Simulation summary

MS2 gives LaYH6O6 in P-6 ((0001) in-plane biaxial strain of -2.4%) a hole effective mass mh* harmonically averaged over directions of 1.034 m_e, an E_strain of 4.548 meV/atom and a half-trace of the in-plane stress tensor (compression negative) of -2.827 GPa.
rigid-ion Morse (force field) predicts that ZrGeO4 in P2_1 (remark: doubtful: it relaxed to a cell whose proportions differ from the given one's by over 8%) has a K0 of 258 GPa. Measurements on ZrGeO4 (I41/a) find a bulk modulus of 238 GPa.
DFT (PBE) gives AgTaO3 in R-3c a volume per atom of 12.3 Å3/atom. Measurements on AgTaO3 (R3c) find a volume of 12.10 Å³/atom (diffraction).
DFT (PBE) predicts that PbMgS2 in I4/mcm has a density of 5.513 g/cc, a mean distance to the closest neighbouring atom of 2.664 angstrom, a unit cell dimension a of 7.285 angstrom, a c of 6.712 angstrom and an avg. NN distance at the Mg site (4 neighbors) of 2.499 angstrom.
DFT (PBE) gives KLiNb2O6 in R3m (-1.6% biaxial strain in the (0001) plane) an E_strain of 3.394 meV/atom and a half-trace of the in-plane stress tensor (compression negative) of -2.005 GPa.
DFT (PBEsol) predicts that RbNaCO3 in P3m1 (-1.5% uniaxial strain along [0001]) has a unit cell dimension a of 5.568 angstrom, a c of 6.993 angstrom, a density of 2.980 g/cc, a mean distance to the closest neighbouring atom of 1.751 angstrom, a minimum distance from Na to its nearest neighbors of 2.406 angstrom and a distance from Na to its farthest first-shell neighbor of 3.420 angstrom.
DFT (PBEsol) predicts that Al2PbSnO6 in Pmm2 (remark: doubtful) has a density of electronic states g(E) within roughly 0.2 eV on either side of the Fermi level of 0.296 states/eV per atom.
SevenNet-0 (machine-learned potential) gives kesterite-type Cu2ZnSnSe4 (+3% (100) biaxial strain, out-of-plane dimension fixed) an E_strain of 14.07 meV/atom and a half-trace of the in-plane stress tensor (compression negative) of 2.940 GPa.
PBE0@PBE gives ZrO2 in Pca2_1 (under uniaxial strain of +0.75% in the [001] direction) a calculated minimum direct band gap of 6.728 eV. As measured, unstrained ZrO2 (monoclinic, P21/c) has a smallest direct gap of 5.3 eV (electron energy loss spectroscopy).
WC gives HfWN2 in P-3m1 a density of electronic states g(E) within roughly 0.2 eV on either side of the Fermi level of 0.222 states/eV per atom.
PET-OMat-S+D3(BJ) (machine-learned potential) predicts that Sn2SSe3 in P3m1 ((0001) in-plane biaxial strain of -0.75%) has an E_strain of 1.040 meV/atom and a half-trace of the in-plane stress tensor (compression negative) of -0.913 GPa.
RPBE+U gives calcite-type TiBO3 in R-3c a calculated Eg of 0.00 eV.